Simulation summary

optPBE-vdW gives Co4Al2Si3Ge (space group Cm) an average volume per atom of 13 Å³/atom.

DFT-PBEsol gives Sr2ZrPdO6 (space group Fm-3m) an average volume per atom of 13 Å³/atom.

OFR2 gives UIr3B2 (space group P6/mmm) (under uniaxial strain of +0.5% in the [0001] direction) an average volume per atom of 13 Å³/atom. When unstrained UIr3B2 (P6/mmm) is measured, the volume is 13.24 Å³/atom (diffraction).

DFT-r2SCAN gives Pt3Cu4 (space group R3m) (biaxially strained by +1% in the (0001) plane) an average volume per atom of 14 Å³/atom.

DFT-PBEsol predicts that CsCl-type strontium selenide (space group Pm-3m) has an average volume per atom of 26 Å³/atom. Experimentally, SrSe (Fm-3m) has a volume of 30.23 Å³/atom (diffraction).

DFT-PBEsol predicts that FeTi2Si2 (space group C2/m) (biaxially strained by -3% in the (001) plane) has an average volume per atom of 13 Å³/atom.

DFT-PBEsol predicts that Sc4AgCu2Zn (space group R-3m) has an average volume per atom of 18 Å³/atom.

SevenNet-l3i5 (machine-learned potential) gives Ba2CuSi2O7 (space group P-421m) (pressure: 2 GPa) an average volume per atom of 15 Å³/atom. In experiments on Ba2CuSi2O7 (P-421m) at ambient pressure, the volume is 15.19 Å³/atom (diffraction).

CHGNet 0.3.0 (machine-learned potential) gives Ir3Cd7 (space group Im-3m) an average volume per atom of 21 Å³/atom.

rVV10 gives C18H16N4O2 (space group P-1) (pressure: 2 GPa) an average volume per atom of 8 Å³/atom. In the lab, C18H16N4O2 (P-1) at ambient pressure shows a volume of 9.43 Å³/atom (293 K, diffraction).

DFT-r2SCAN predicts that Zr2CoGe2 (space group C2/m) (pressure: 20 GPa) has an average volume per atom of 15 Å³/atom.

MS0 gives LiBSe2 (space group I-42d) (under uniaxial strain of -1% in the [001] direction) an average volume per atom of 18 Å³/atom.

DFT-PBEsol gives MgTaRuAu (space group F-43m) an average volume per atom of 16 Å³/atom.

DFT-r2SCAN gives CuZn5 (space group Cmmm) an average volume per atom of 14 Å³/atom.

DFT-r2SCAN predicts that HgSnSTe (space group P2/m) has an average volume per atom of 26 Å³/atom.

DFT-r2SCAN predicts that In4Al3N6Sb (space group R3m) has an average volume per atom of 16 Å³/atom.

DFT-PBEsol predicts that RbBeP (space group P63/mmc) has an average volume per atom of 22 Å³/atom.

PET-OMat-S (machine-learned potential) gives TiCoRhSi (space group Cmmm) (+2% biaxial strain in the (001) plane) an average volume per atom of 13 Å³/atom.

rVV10 gives C8H5BrN4 (space group P-1) (pressure: 3 GPa) an average volume per atom of 10 Å³/atom.

PET-MAD-S 1.6 (machine-learned potential) gives OII-hafnium oxide an average volume per atom of 10 Å³/atom. As measured, HfO2 (P21/c) has a volume of 11.53 Å³/atom (diffraction).

DFT (LDA) gives Ta3CuAu2Zn6 (space group Cmmm) an average volume per atom of 14 Å³/atom.

DFT-PBEsol gives Fe5Tl (space group P4/mmm) an average volume per atom of 13 Å³/atom.

SOGGA predicts that Cs2CrClBr5 (space group I4mm) (biaxially strained by -2.4% in the (001) plane) has an average volume per atom of 31 Å³/atom.

EAM (force field) predicts that CuCo (space group Pmma) has an average volume per atom of 11 Å³/atom.

DFT-PBEsol gives Mn3B7O13Br (space group F-43c) (parallel spin alignment) an average volume per atom of 10 Å³/atom. In experiments on Mn3B7O13Br (Pca21), the volume is 9.70 Å³/atom (diffraction).

DFT-HSE06 predicts that Ba4CuAuAs2 (space group P4/mmm) has an average volume per atom of 32 Å³/atom.

DFT-PBEsol predicts that Co6IrGe4 (space group P3m1) has an average volume per atom of 13 Å³/atom.

DFT-PBEsol gives 33R-silicon carbide (pressure: 12 GPa) an average volume per atom of 10 Å³/atom. In experiments on SiC (P3m1) at ambient pressure, the volume is 10.33 Å³/atom (diffraction).

PET-OMat-S (machine-learned potential) gives Al3Te4 (space group C2/m) an average volume per atom of 27 Å³/atom.

DFT-PBEsol gives Ba2UMnS6 (space group Fm-3m) (under uniaxial strain of +1.5% in the [110] direction) an average volume per atom of 24 Å³/atom.

SevenNet-l3i5 (machine-learned potential) gives MoCo5Pt6 (space group Immm) an average volume per atom of 14 Å³/atom.

HSE06+D3 gives SnO (tin monoxide) (space group Cmce) (pressure: 2 GPa) an average volume per atom of 17 Å³/atom. In the lab, SnO (P4/nmm) at ambient pressure shows a volume of 18.13 Å³/atom (296 K, diffraction).